Simulation summary

compound, symmetry, case, lab value, theory, remark, result
GaAlO3, R32, -, -, PBEsol, -, bulk modulus 232 GPa
B1 CGe, -, "nitrogen on the carbon site, 1 in every 16 substituted", -, LAK, -, density of states within about 0.4 eV of the Fermi level 0.267 states/eV per atom
Ga2InN3, R3, "As substituting for N (site 1 of 4), 1 in 12", -, r²SCAN, -, calculated widest gap near the Fermi level 0.947 eV; calculated gap between filled and empty levels 0.947 eV
HfZrN2, P4/mmm, "(110) surface, 6.8 Å film", -, optB88-vdW, -, work function 2.53 eV
MgAg6Zn, P4/mmm, -, -, LDA, -, density of states within about 0.4 eV of the Fermi level 0.284 states/eV per atom
AlAs2Ga4Sb3, "Imm2, No. 44", -, -, optB88-vdW, -, volume 27.8 Å³/atom
MoSSe, "Cm, No. 8", -, -, PBE+D3(BJ), -, mean spacing of the layers 6.209 Å
orthorhombic MgSiN2, Pna21, "(100) surface, 13.2 Å film", bulk MgSiN2 (Pna21): band gap 5.6 eV (X-ray emission and absorption), HSE06@PBE, -, calculated band gap 3.57 eV
zinc-blende GaP, F-43m, "neutral P vacancy, 32-atom cell, Ga-rich", -, PBE, doubtful: it includes the strain energy of another functional's geometry, formation energy 2.41 eV
CsI3(010) surface, "Pnma, No. 62", d_slab = 6.8 Å, bulk CsI3 (Pnma): band gap 1.79 eV (single crystal), PBE0@PBE, -, calculated smallest direct gap 3.558 eV
AgCsF6GaK, "F-43m, No. 216", -, -, HSE06@PBE, -, calculated widest gap near the Fermi level 4.376 eV; calculated gap between filled and empty levels 4.376 eV
Bi3Fe3S8, "R-3m, No. 166", -, -, r²SCAN, -, density of states within about 0.4 eV of the Fermi level 0.438 states/eV per atom; spin polarisation near the Fermi level -87.31 %; largest spin moment on one atom 3.614 μB